At the DFT-r2SCAN level, AsCo<sub>4</sub>O<sub>4</sub>P<sub>3</sub> (Cm, #8) shows a volume of 10.9 Å^3/atom.
According to r²SCAN+rVV10, PbSnS2 (Amm2) (on the lattice of PbSnSe2) has a computed direct band gap of 1.303 eV.
At the DFT-HSE06 level, YCoRuGe2 (I-4m2) shows a density of states within about 0.2 eV of the Fermi energy of 0.305 states/eV per atom.
At the DFT (LDA) level, ilmenite-type O<sub>3</sub>TiZn (R-3, #148) (under uniaxial strain of +1% in the [0001] direction, other dimensions fixed) shows a reciprocal of the direction-averaged inverse hole effective mass of 1.411 mₑ.
According to r²SCANh, Bi<sub>3</sub>GaS<sub>3</sub>Te<sub>3</sub> (Pm, #6) has a computed band gap of 1.15 eV.
Experiment gives La2O3 (P-3m1) a band gap of 5.9 eV. At the PBE0@PBE level, A-type La<sub>2</sub>O<sub>3</sub> shows a computed band gap of 6.47 eV.
According to r²SCAN+D3(BJ), RuO4 (C2/c) (-2% biaxial strain in the (001) plane) has a volume of 14.1 Å^3/atom.
According to PET-OMat-S (machine-learned potential), CMoV<sub>2</sub> (Cmcm, #63) (remark: without LO-TO splitting) has a highest Γ-point phonon frequency of 548 cm-1.
Experiment gives unstrained MoPt2 (Immm) a volume of 14.77 Å³/atom (diffraction). At the SevenNet-l3i5 (machine-learned potential) level, MoPt<sub>2</sub> (Immm, #71) ((010)-plane biaxial strain: +2%) shows a volume of 15.6 Å^3/atom.
At the PET-OMat-S (machine-learned potential) level, CoRu<sub>3</sub>Sc<sub>2</sub> (R-3m, #166) shows a VRH shear modulus G of 54.52 GPa, a VRH-averaged elastic modulus E of 148.2 GPa, a second-order elastic constant C<sub>11</sub> of 261.2 GPa, a second-order elastic constant C<sub>12</sub> of 160.7 GPa, a second-order elastic constant C<sub>13</sub> of 115.1 GPa and a second-order elastic constant C<sub>33</sub> of 282.1 GPa.
Measurements on NbN (Fm-3m) at ambient pressure find a volume of 10.47 Å³/atom (diffraction). At the DFT-PBEsol level, NbN (Fm-3m) (at 1.5 GPa) shows a volume of 10.4 Å^3/atom.
According to DFT-HSE06, CuP2MoSe6 (C2/m) has a computed band gap of 0.00 eV.
According to DFT-r2SCAN, C<sub>3</sub>Hf<sub>2</sub>Ru<sub>2</sub> (C2/m, #12) (in the Cr<sub>2</sub>Hf<sub>2</sub>C<sub>3</sub> lattice) has a ⟨d<sub>NN</sub>⟩ of 2.044 Å and an avg. NN distance at the Ru site (4 neighbors) of 2.015 Å.
At the PBEsol+D3(BJ)-ATM+SOC level, C<sub>2</sub>H<sub>5</sub>SbO<sub>2</sub> (P1, #1) (at p = 4 GPa) shows a computed band gap of 3.09 eV.
At the HSEsol level, O<sub>6</sub>TeW (R-3, #148) shows a strong-absorption edge at α = 10 × 10⁴ cm⁻¹ of 4.074 eV, a reflectance at 589 nm of 15.96 %, a refractive index at a wavelength of 589 nm of 2.331, an extinction coefficient k at 589 nm of 0.000, a refractive index at a wavelength of 193 nm of 1.667 and an extinction coefficient k at 193 nm of 1.114.
According to MACE-MPA-0 (machine-learned potential), Pb6MoW3O18 (R3) (remark: without LO-TO splitting) has a highest Γ-point phonon frequency of 780 cm-1.
According to revTPSS, As<sub>2</sub>CoZr<sub>2</sub> (P6<sub>3</sub>/mmc, #194) (remark: doubtful) has a spin polarization near the Fermi level of -22.16 %.
According to BEEF-vdW, MgPb<sub>4</sub>SSe<sub>4</sub> (I4/m, #87) (at p = 6 GPa) has a reciprocal of the direction-averaged inverse hole effective mass of 0.202 mₑ.
At the PET-MAD-S 1.6 (machine-learned potential) level, As<sub>4</sub>BeGe<sub>2</sub>Zn (I-42m, #121) shows a lowest ω<sub>opt</sub>(Γ) (< 0 if imaginary) of 88.96 cm-1.
According to r²SCAN+D3(BJ), SbSe<sub>4</sub>Te (P2/m, #10) has a volume of 26.9 Å^3/atom.
According to DFT-PBEsol, Al<sub>3</sub>GeMnSiY<sub>3</sub> (P-6, #174) (collinear AFM, moments changing sign from one (0001) plane to the next) has a length of lattice vector a of 6.866 Å, a c-axis length of 4.177 Å, a density ρ of 4.901 g/cm³ and a ⟨d<sub>NN</sub>⟩ of 2.715 Å.
According to rev-vdW-DF2, GaBiS (C2/m) has a volume of 27.0 Å^3/atom.
According to DFT-PBEsol, BiO<sub>6</sub>SbSc<sub>2</sub> (R3, #146) has a formation energy per atom of -2.42 eV atom⁻¹.
According to DFT-HSE06, K2PuCl6 (P-3m1) has a magnetic moment of 0.44 μ_B/atom.
At the SCAN level, CoNi (P-3m1) (remark: doubtful: it includes the strain energy of another functional's geometry) shows a formation energy per atom of -0.02 eV atom⁻¹.
According to MACE-MPA-0+D3(BJ) (machine-learned potential), C<sub>7</sub>H<sub>6</sub>P<sub>2</sub> (P2<sub>1</sub>, #4) has a formation energy per atom of 0.00 eV atom⁻¹.
At the MVS level, N<sub>9</sub>P (R-3, #148) shows a reciprocal of the direction-averaged inverse hole effective mass of 4.628 mₑ.
According to MACE-MPA-0 (machine-learned potential), In<sub>2</sub>N<sub>4</sub>ScY (R3m, #160) ((0001)-plane biaxial strain: +1%) has a volume of 13.3 Å^3/atom.
According to vdW-DF2, Al<sub>7</sub>As<sub>7</sub>BiIn (Cm, #8) has a computed band gap of 0.79 eV.
At the N12 level, C<sub>2</sub>NY<sub>6</sub> (C2/m, #12) ((010)-plane biaxial strain: +3%) shows a computed band gap of 0.00 eV.
According to rev-vdW-DF2, ZrTiSnS6 (R3) (remark: doubtful: the gap is so narrow that the bands may be inverted) has a reciprocal of the direction-averaged inverse hole effective mass of 0.644 mₑ.
At the MVS level, CuNi<sub>2</sub>Ti<sub>3</sub> (P-3m1, #164) shows a computed band gap of 0.00 eV.